compound & symmetry & case & functional & calculated minimum direct energy gap [eV] & lab value \\
\hline
scheelite-type CaMoO$_4$ & No. 88 & applied [110]–[001] shear of +2.25% & WC & 3.163 & unstrained CaMoO4 (tetragonal scheelite, I41/a): band gap = 3.79 eV (powder, UV-vis diffuse reflectance) \\